First-principles data

With DFT (PBEsol), we obtain for MgIn$_2$Se$_4$ in P$\bar{4}$2m a volume of 27.8 Å³/atom. With DFT (r2SCAN), we obtain for HfZrGa in P4/nmm a volume of 20.4 Å³/atom. Calculations on Mg$_2$AlNbO$_6$ in R3 with DFT (r2SCAN) yield a volume of 10.1 Å³/atom. With rVV10, we obtain for CdPSe$_3$ in R$\bar{3}$ a volume of 25.4 Å³/atom. Calculations on GaBPSb in I2$_1$2$_1$2$_1$ with B3PW91 yield a volume of 19.0 Å³/atom. With r2SCAN+SOC, we obtain for Zr$_2$PtSi$_2$ in Immm a volume of 16.9 Å³/atom. Calculations on CdBi$_2$PbO$_6$ in R3 with SevenNet-l3i5 (machine-learned potential) yield a volume of 15.9 Å³/atom. Calculations on LuTaS4 in C2/c with HSE12+SOC yield a volume of 21.0 Å³/atom. With DFT (PBEsol), we obtain for TiWRhAl$_3$ in Amm2 a volume of 14.7 Å³/atom. With DFT (r2SCAN), we obtain for Ba$_2$Sb$_2$Se$_5$ in P2$_1$/c a volume of 32.9 Å³/atom. With DFT (r2SCAN), we obtain for Sr3Ga3Ge2SbO14 in P321 (-1.5% biaxial strain in the (0001) plane) a volume of 13.3 Å³/atom. As measured, Se (P3121) has a volume of 27.26 Å³/atom (diffraction). Calculations on Se in P3$_1$21 with r2SCAN+D3(BJ) (remark: doubtful: it relaxed to a cell whose proportions differ from the given one's by over 8%) yield a volume of 27.0 Å³/atom.